Crystal, Symmetry, System, observed, Theory, Remark, Result
SrAuBi, "P-6m2, #187", -, -, WC, -, density of states within about 0.2 eV of the Fermi level 0.310 states/eV per atom; mean Fermi velocity 3.966 10⁵ m/s
TiZrN2, C2/m, -, -, PET-OMAD-S (machine-learned potential), -, volume 10.6 Å³ per atom
CaFePdGe2, "I-4m2, #119", -, -, PET-OMat-S (machine-learned potential), not the ground state, volume 17.9 Å³ per atom
Cu4NiSn, "C2, #5", -, -, MACE-MPA-0 (machine-learned potential), -, lowest optical phonon at the zone centre (negative if imaginary) 78.71 cm⁻¹
Mg2Cd4Se5S, "P1, #1", with the lattice vectors of Mg2Hg4Se5S, -, DFT (r2SCAN), -, mean electron effective mass 0.15 electron masses
Ti3Mo5, "Imm2, #44", -, -, hybrid DFT (HSE06), -, formation energy -0.05 eV per atom
Ba2CrNbO6, "Fm-3m, #225", -, -, WC, not the ground state, formation energy -2.81 eV per atom
L10 CoNi, "P4/mmm, #123", P4/mmm symmetry prior to optimization, "CoNi (alloy, Fm-3m): saturation moment per atom = 1.235 μB (magnetic induction)", WC, -, net magnetic moment 1.15 μB per atom
Zn2Si2P3As, "C2, #5", -, -, DFT (PBEsol), doubtful, mean electron effective mass 0.34 electron masses
Ti2WAl, "P4/mmm, #123", -, -, optPBE-vdW, -, volume 16.3 Å³ per atom
Cs3RbI4, "Im-3m, #229", -, -, SCAN, -, calculated smallest direct gap 4.139 eV
C6H12As2O8, "P-1, #2", -, -, rVV10, -, bulk modulus 13 GPa